Computed values

| formula | symmetry | case | method | remark | result | lab value |
|---|---|---|---|---|---|---|
| As1 Sb1 Se3 | No. 62 | - | HSE06+D3 | - | magnetic moment 0.00 μB/atom | - |
| Lu3 O7 Ta1 | No. 20 | - | r2SCAN | - | shear modulus G 91 GPa; modulus of elasticity in tension 230 GPa | - |
| Nb1 O5 Ta1 | No. 9 | (111) surface plane | r²SCAN+rVV10 | - | specific surface energy 1.13 J/m2 | - |
| isomertieite (Pd11Sb2As2) | - | - | r2SCAN | - | E_form -0.43 eV per atom | - |
| Ni6 O7 | No. 164 | - | r²SCAN+U | - | E_form -1.11 eV per atom | - |
| Co3 Ir1 | No. 194 | - | r2SCAN | - | shear modulus G 85 GPa; modulus of elasticity in tension 228 GPa | - |
| CaY3MgInSe8 | Pmn21 | - | HSE06 | - | calculated band gap 2.83 eV | - |
| Bi6 O20 Pb1 S3 | No. 2 | - | DD-RSH-CAM with spin-orbit coupling | - | calculated E_g^dir − E_g (DD-RSH-CAM) 0.33 eV | - |
| As6 Gd1 In16 Se36 V1 | No. 1 | - | HSE06 | - | calculated band gap 1.37 eV | - |
| Ba2 Si2 Te1 | No. 122 | - | r2SCAN | - | calculated density 3.81 g/cc; cohesive energy (E_coh) 4.09 eV per atom | - |
| Ti4Os5Ge | P4/m | (211) surface | r2SCAN | - | E_vac − E_F 4.73 eV | - |
| F1 Gd1 Ni12 O31 Zn7 | No. 8 | - | r²SCAN+U | - | shear modulus G 45 GPa; modulus of elasticity in tension 124 GPa | - |
| Cd3 Se2 Te1 | No. 44 | elements: metals | HSE06 | - | E_form of the lowest-energy stoichiometric antisite pair 3.90 eV | - |
| Bi2O3 | P23 | - | r2SCAN | - | magnetic moment 0.00 μB/atom | - |
| PbSnCl2F4 | Cm | - | HSE06 | - | calculated band gap 4.94 eV | - |
| BaSrNiWO6 | F-43m | - | HSE06 | - | atomic volume 12.7 Å³/atom | - |
| B3 Fe1 | No. 11 | - | r2SCAN | - | atomic volume 7.3 Å³/atom | - |
| Ba1 Cu1 Sb1 | No. 194 | - | r2SCAN | - | atomic volume 29.2 Å³/atom | - |
| Ac1 Al2 | No. 74 | (103) surface plane | r2SCAN | - | E_vac − E_F 3.23 eV | - |
| spinel CdIn2Se4 | No. 227 | - | r2SCAN | - | magnetic moment 0.00 μB/atom | - |
| Be1 Hg1 Se2 | No. 122 | - | r²SCAN+rVV10 | - | atomic volume 22.0 Å³/atom | - |
| Br1 N1 O2 Rb2 | No. 38 | - | HSE06+D3 | - | E_form -1.30 eV per atom | - |
| Mg1 O12 Zr6 | No. 148 | - | r2SCAN | - | maximum on-site magnetic moment 0.12 μB; saturation magnetic polarisation J_s 0.10 T; abs((N_↑ − N_↓)/(N_↑ + N_↓)) at E_F 59 %; energy gain of the FM state over the most stable alternative spin configuration 7 meV per magnetic atom | - |
| As1 N30 Pm31 | No. 148 | - | r2SCAN | 4f moments left out | magnetic moment 0.00 μB/atom | - |
| C8 K1 O6 Ta3 Ti9 | No. 157 | - | r2SCAN | - | E_form -1.72 eV per atom | - |
| CuTaN2 | Pna21 | - | HSE06 | - | calculated band gap 2.51 eV | CuTaN2 (R-3m): optical gap = 1.5 eV (powder, diffuse reflectance) |
| MgPdUO6 | P312 | - | r2SCAN | - | high-frequency dielectric constant ε_∞ (r2SCAN) 6.10 | - |
| MgCO3 | Cmcm | - | r²SCAN+rVV10 | - | calculated direct gap E_g^dir 5.31 eV | - |
| Li3Ti3V5Co8Ge8 | R3m | - | r2SCAN | - | formation energy with respect to competing phases 11 meV/atom | - |
| Ge1 Hf1 Te1 | No. 129 | - | r²SCAN+rVV10 | - | bulk modulus B_0 101 GPa | - |
| tetragonal double perovskite Sr2CaWO6 | - | - | r²SCANh | - | calculated band gap 4.37 eV | Sr2CaWO6 (double perovskite, P21/c): band gap = 3.51 eV (powder, optical gap quoted from earlier work) |
| Fe5Co4Si | Cmmm | (110) surface | r2SCAN | - | specific surface energy 2.76 J/m2 | - |